First-principles data

Task: estimate the GGA-PBEsol result for Ba3 O9 Sn2 Ti1 in P-3m1, trigonal.
Answer: electron effective mass m* 0.35 m_e

Measurements on unstrained Ag3 Rb1 Te2 (C2/m) find a volume of 28.47 Å³/atom (diffraction).
Q: What does rMS-RPBEl give for Ag3 Rb1 Te2 in P-3m1, trigonal ((0001) in-plane biaxial strain of +1.6%)?
A: The volume is 41.4 Å3/atom.

Task: estimate the LDA result for Ba3 Se2 Te1 in P-3m1, trigonal.
Answer: E_f -1.97 eV atom⁻¹

Task: estimate the HSE06 result for Ca2 In1 Ni2 in Immm, orthorhombic.
Answer: electronic density of states near the Fermi level (within about 0.2 eV) 0.466 states/eV per atom

Task: estimate the GGA-PBEsol result for Ag1 In1 O8 Te2 in C2/m, monoclinic ((001) in-plane biaxial strain of -1.5%).
Answer: strain energy per atom 1.553 meV per atom and average in-plane stress (σ_xx + σ_yy)/2 (tensile > 0) -1.022 GPa

Task: estimate the GGA-PBEsol result for Cd3Zn5S8 in P3m1.
Answer: computed band gap 1.29 eV

Task: estimate the SG4 result for MgHgTe2 in P3m1 (at 3 GPa).
Answer: computed lowest direct bandgap 0.473 eV

Q: What does GGA-PBEsol give for Ge1 Na2 Sn1 Zn2 in P-6m2, hexagonal?
A: The computed band gap is 0.00 eV.

Q: What does GGA-PBEsol give for Hf1 Mn1 Ni1 Ti1 in P4mm, tetragonal (at the lattice parameters of HfTiMnRh) (remark: without LO-TO splitting)?
A: The maximum zone-center phonon frequency (no LO-TO splitting) is 293 1/cm.

Task: estimate the LDA result for Ge1 Mg1 O8 P2 in C2/m, monoclinic (uniaxially strained by +2% along [001], zero transverse strain).
Answer: strain energy per atom 1.664 meV per atom and uniaxial normal stress (compression negative) 2.556 GPa

Task: estimate the DD-r2SCANH result for Mg1 S4 Te2 Zn5 in Cm, monoclinic (at the lattice parameters of CdZn₅S₄Te₂).
Answer: computed band gap 2.41 eV

Q: What does r²SCAN give for Au1 K1 Rb1 Sb1 in P2₁/m, monoclinic (remark: doubtful)?
A: The ε_s is 11.6.